Simulation summary

At the r2SCAN meta-GGA level, ordered Mg$_{0.4}$Cd$_{0.6}$S (#119) (on the lattice of Mg2Cd3Se5) shows a mean distance to the closest neighbouring atom of 2.606 Å and an average S-site bond length (4 nearest neighbors) of 2.623 Å.

According to PBE0, Ca2HfS4 (I4/mmm) has a calculated lowest direct bandgap of 2.016 eV.

According to mTASK, MgNiTh$_2$N$_4$ (#25) (+3% shear strain between [001] and [100]) has a DOS within ~0.2 eV of E$_F$ of 0.149 states/eV per atom.

At the HSEsol level, Ag4I3Cl (Pm-3m) shows a calculated band gap of 1.03 eV.

According to BEEF-vdW, AlBAsSb (#25) (+4.5% uniaxial strain along [001]) has a calculated band gap of 0.00 eV.

According to r2SCAN meta-GGA, Ag$_2$GaBSe$_2$S$_2$ (#5) has a reciprocal of the direction-averaged inverse hole effective mass of 0.764 m_e, a maximum phonon frequency at Γ (simulation cell) of 621.7 1/cm and an enthalpy of mixing ΔH$_{mix}$ from the I$\bar{4}$ end members Ag$_2$GaBS$_4$ and Ag$_2$GaBSe$_4$ of 1.795 meV atom⁻¹.

At the MACE-MPA-0+D3(BJ) (machine-learned potential) level, P$_2$Se$_3$ (#164) shows an E$_{form}$ of 0.05 eV/atom.

At the PET-OMat-S (machine-learned potential) level, CaAuB (#187) shows a lowest optical phonon frequency at Γ (imaginary shown as negative) of 149.0 1/cm.

According to LDA (VWN), BaNiBr$_6$ (#166) has a DOS within ~0.2 eV of E$_F$ of 0.415 states/eV per atom.

At the rVV10+SOC level, MnFe$_2$Pt$_3$ (#10) (remark: not the ground state) shows a DOS within ~0.2 eV of E$_F$ of 0.838 states/eV per atom, a max. atomic spin moment m$_s$ of 3.297 μB and a largest magnitude of the atomic orbital moment μ$_L$ of 0.054 μB.

At the PBEsol on HSE06 bands + spin-orbit coupling level, Al$_3$As$_2$Sb (#119) (-3% biaxial strain in the (001) plane) shows a 300 K electron mobility averaged over x, y and z of 531.0 cm² V⁻¹ s⁻¹, a directionally averaged electron mobility in the plane of the applied strain at T = 300 K of 458.4 cm² V⁻¹ s⁻¹, an electron mobility perpendicular to the strained plane at 300 K of 676.2 cm² V⁻¹ s⁻¹, a directionally averaged hole mobility at 300 K of 801.6 cm² V⁻¹ s⁻¹, a μ$_p$ (∥ strained plane, avg., 300 K) of 967.3 cm² V⁻¹ s⁻¹ and a μ$_p$ normal to the strained plane at 300 K of 470.2 cm² V⁻¹ s⁻¹.

According to r2SCAN meta-GGA, FePtNi10 (C2/m) has a calculated band gap of 0.00 eV.

According to DFT (PBEsol), ordered Mg$_{0.25}$Zn$_{0.75}$O (#65) (-3.6% uniaxial strain along [100]) has a strain energy E$_s$ of 9.467 meV atom⁻¹ and a tension-positive uniaxial stress of -8.509 GPa.

According to GW (G₀W₀@r2SCAN), chalcopyrite MgGeP$_2$ has a calculated lowest direct bandgap of 2.142 eV. As measured, MgGeP2 (sphalerite, F-43m) has a band gap of 2.0 eV.

At the r2SCAN meta-GGA level, TiCo3Zn2 (P4/mmm) shows a bulk modulus K of 189 GPa.

At the DFT (PBEsol) level, VGe$_2$ (#139) shows a volume of 14.3 Å³ per atom.

At the SevenNet-l3i5 (machine-learned potential) level, beta-Sn shows a lowest optical phonon frequency at Γ (imaginary shown as negative) of 44.18 1/cm.

At the MS1 level, GaAlSb2 (Pmc21) (remark: doubtful) shows a CBM effective mass of 0.10 m_e.

At the r2SCAN meta-GGA level, Ti$_2$Pt (#139) shows a DOS within ~0.2 eV of E$_F$ of 0.538 states/eV per atom and a Fermi-surface average of v$_F$ of 5.235 10⁵ m/s.

At the DFT-LDA level, Zr$_2$CrMn$_2$Fe (#12) (remark: doubtful) shows a DOS within ~0.4 eV of E$_F$ of 1.148 states/eV per atom, a spin polarization ratio near the Fermi energy of 4.04 % and a max. atomic spin moment m$_s$ of 1.549 μB.

At the DFT (PBEsol) level, Tl$_2$SCl$_6$ (#71) shows an E$_{form}$ of -0.63 eV/atom.

According to r2SCAN meta-GGA, AgBC$_4$P$_2$N$_2$ (#35) has a lowest optical phonon frequency at Γ (imaginary shown as negative) of -33.22 1/cm, a ⟨ε$_∞$⟩ of 3.015 and a long-wavelength refractive index n$_∞$ averaged over polarisation directions of 1.736.

At the PET-MAD-S 1.6 (machine-learned potential) level, ordered HgSe$_{0.75}$Te$_{0.25}$ (#160) (+2.4% biaxial strain in the (11-20) plane) shows a volume of 31.9 Å³ per atom.

At the DFT-LDA level, Ru2Co (C2/c) shows a DOS within ~0.2 eV of E$_F$ of 1.168 states/eV per atom and a max. atomic spin moment m$_s$ of 0.000 μB.

At the PET-OMat-S (machine-learned potential) level, NbAl$_7$ (#225) shows a lowest optical phonon frequency at Γ (imaginary shown as negative) of 88.32 1/cm.

At the HSE06 hybrid DFT level, ordered Hf$_{0.75}$Zr$_{0.25}$AuAl (#44) (remark: doubtful: the cells may differ in a second way, such as a distortion that only some of them made, so their differences needn't come from the stated change) shows a DOS within ~0.4 eV of E$_F$ of 0.225 states/eV per atom.

At the mBEEF level, Y$_2$Fe$_2$CSi$_2$ (#12) (at 6 GPa) shows a volume of 14.6 Å³ per atom.

At the HSE03+SOC level, Hf2ZrTi3N6 (C2/m) (-1.6% uniaxial strain along [100]) shows a volume of 10.5 Å³ per atom.

According to r2SCAN meta-GGA, SrIn$_2$P$_2$ (#166) has a volume of 26.5 Å³ per atom. When SrIn2P2 (P63/mmc) is measured, the volume is 25.86 Å³/atom (90 K, diffraction).

At the DFT (PBEsol) level, Al$_4$GaN$_3$O$_3$ (#25) shows a CBM effective mass of 0.34 m_e.

According to DFT (PBEsol), Al2Sc3N5 (C2/m) has a static k value of 42.5.

At the PBEsol+D3(BJ) level, CsBaGaCl$_6$ (#149) shows an E$_{form}$ of -1.90 eV/atom.